Simulation summary

## Lu6CoO12 in R-3
OFR2 results
magnetization M: 0.2 μB per atom

## PbCd2S2Se in Cmc2_1
DD-r2SCANH results
calculated E_g^dir: 3.237 eV

## CoGe2 in Pnnm, on the lattice of IrGe2
r2SCAN results
remark: without LO-TO splitting
ω_max(Γ): 297 cm-1

## 6H-ZnS, at 3 GPa
r2SCAN results
cell parameter a: 3.764 angstrom
c-axis length: 18.48 angstrom
D_calc: 4.283 g/cm^3
average nearest-neighbor distance ⟨d_NN⟩: 2.306 angstrom
shortest center-to-vertex distance in the S coordination polyhedron: 2.305 angstrom
largest S–ligand distance in the first coordination shell: 2.310 angstrom
measured: ZnS (6H, P63mc) at ambient pressure: a = 3.82, c = 18.72 Å, density 4.099 g/cm³

## NiCu2Ag in P2/m
PBEsol results
volume: 12 Å3/atom

## C2CdN2S2 in P2_1/c
MACE-MPA-0+D3(BJ) (machine-learned potential) results
lowest optical-branch frequency at the BZ center (negative for an imaginary mode): 28.05 cm-1

## r-BN in R3m, +1% biaxial strain in the (0001) plane
GFN1-xTB (tight binding) results
remark: without LO-TO splitting
ω_max(Γ): 1196 cm-1
measured: unstrained BN (rhombohedral, ABC stacking, R3m): highest zone-centre phonon 1366 cm⁻¹ (powder, Raman spectroscopy)

## Sr2PbO4 in Pbam
r2SCAN results
ω_max(Γ) of the simulation cell: 533.2 cm-1

## BeZn3TeS3 in R3m
GAM results
θ_D from the mean sound velocity: 339.2 K

## YNiO3 in R-3c
PBEsol results
DOS within ~0.2 eV of E_F: 0.399 states/eV per atom

## ScAgSSe in Cm
MACE-MPA-0 (machine-learned potential) results
lowest optical-branch frequency at the BZ center (negative for an imaginary mode): 58.20 cm-1

## MgAl2GeN4 in I-42m
LDA results
calculated energy band gap: 3.4 eV

## wurtzite Si0.5Ge0.5 in P6_3mc, +1.2% shear strain between [11-20] and [0001]
LDA results
lowest optical-branch frequency at the BZ center (negative for an imaginary mode): 66.50 cm-1

## HfZrAsN in R3m
HSE06 results
volume: 15 Å3/atom

## Au2AgZn in C2/m
BEEF-vdW results
E_form: -0.1 eV/atom

## NiSi in Pmmn, +3.38% shear strain between [001] and [010]
HSE06 results
remark: without LO-TO splitting
ω_max(Γ): 421 cm-1
measured: NiSi (Pnma): highest zone-centre phonon 398 cm⁻¹ (film, Raman scattering at room temperature)

## InB5P3Sb3 in P3m1
LDA results
E_form: 0.1 eV/atom

## MgV2S6 in C2/m
MACE-MPA-0 (machine-learned potential) results
remark: doubtful: it relaxed to a cell whose proportions differ from the given one's by over 8%
volume: 25 Å3/atom

## In5GaP6 in P-4m2
PET-MAD-S 1.6 (machine-learned potential) results
polycrystalline shear modulus in the Voigt-Reuss-Hill approximation: 33.13 GPa
polycrystalline Young's modulus (Hill): 85.21 GPa
C11: 117.5 GPa
C12: 28.17 GPa
C13: 52.42 GPa
C33: 96.42 GPa

## Sr2MnSnO6 in I4/m, +2.4% biaxial strain in the (001) plane, other dimensions held
PBEsol results
maximum site-projected spin moment: 2.538 μ_B
total energy per atom referenced to zero strain: 15.52 meV atom⁻¹
mean biaxial stress (tension positive): 8.154 GPa

## VWPt6 in P-6m2
HSE06 results
volume: 15 Å3/atom

## BaCaZn2Ga2 in P-3m1
r2SCAN+SOC results
DOS within ~0.2 eV of E_F: 0.398 states/eV per atom

## BaAg2SiTe4 in I222
mTASK results
directionally averaged hole effective mass (harmonic mean): 0.299 m0

## MnPd2PtO6 in Cmmm, -0.75% biaxial strain in the (001) plane
MACE-MPA-0 (machine-learned potential) results
total energy per atom referenced to zero strain: 1.042 meV atom⁻¹
mean biaxial stress (tension positive): -1.910 GPa

## Ag2ZnSiSe3S in Pmn21
PBEsol results
v_t (polycrystal): 1.897 km/s
θ_D from the mean sound velocity: 224.9 K

## AsPTe3 in Cm
optB86b-vdW results
remark: doubtful: it includes the strain energy of another functional's geometry
E_form: 0.1 eV/atom

## ordered Sc0.5In0.25Ga0.25N in P2/m, +1.6% biaxial strain in the (001) plane
HSE06 results
calculated E_g^dir: 3.064 eV

## AlB2-type CrB2 in P6/mmm, +2.25% biaxial strain in the (11-20) plane
MACE-MPA-0 (machine-learned potential) results
lowest optical-branch frequency at the BZ center (negative for an imaginary mode): 338.9 cm-1

## Bi2O3 in Fdd2
EV93 results
calculated energy band gap: 1.9 eV
measured: Bi2O3 (α): band gap 2.85 eV (indirect)

## Ba2V2Se2OF2 in I4/mmm
r2SCAN results
remark: not the ground state
calculated energy band gap: 0.3 eV

## Ti4PtS5Se5 in P3m1
r2SCAN+rVV10 results
remark: without LO-TO splitting
ω_max(Γ): 369 cm-1

## ordered Cs0.5K0.5InO in Cm
PBEsol results
calculated energy band gap: 0.7 eV